Crystal	Symmetry	System	Functional	Cell volume per atom [Å3/atom]	observed
BaRbCO3F	P-6m2, no. 187	-	r²SCAN	19.1	-
Ru2MoTi3	Cmmm, no. 65	-	r²SCAN	14.8	-
In3Ga2Al2P7	I-4m2	-	PBEsol	22.4	-
Sn4NiPd	P4/mmm, no. 123	at 2 GPa	HSE06	20.9	-
Nb3Au	P4/mmm	-	HSE06	17.7	Nb3Au (Pm-3n): volume = 17.66 Å³/atom (diffraction)
Ga2BaO4	P21, no. 4	-	HSE06	15.9	-
NaKRbSb	P63mc, no. 186	-	HSE06	39.8	-
RbLi2PSe3S	Cm, no. 8	-	r²SCAN	25.1	-
Pb3Ge2S3Se2	R3m, no. 160	-	OFR2	24.3	-
NiZn2Si	P63/mmc, no. 194	-	PBEsol	13.0	-
PtPdTi6	Pm-3, no. 200	+2.25% biaxial strain in the (110) plane	r²SCAN	16.2	-
SrAgP	P63/mmc	-	r²SCAN	23.3	volume = 23.09 Å³/atom (diffraction)
AuK3CsCl3	Pm-3m, no. 221	+1.5% biaxial strain in the (111) plane	PET-OMat-S (machine-learned potential)	38.6	-
SrC2N2Se2	C2/c, no. 15	-	PET-OMat-S (machine-learned potential)	21.7	-
PtGe2	Fm-3m	-	LDA	17.6	PtGe2 (Pnnm): volume = 17.39 Å³/atom (diffraction)
SnGe2Te3	Cm, no. 8	-	rev-vdW-DF2	30.9	-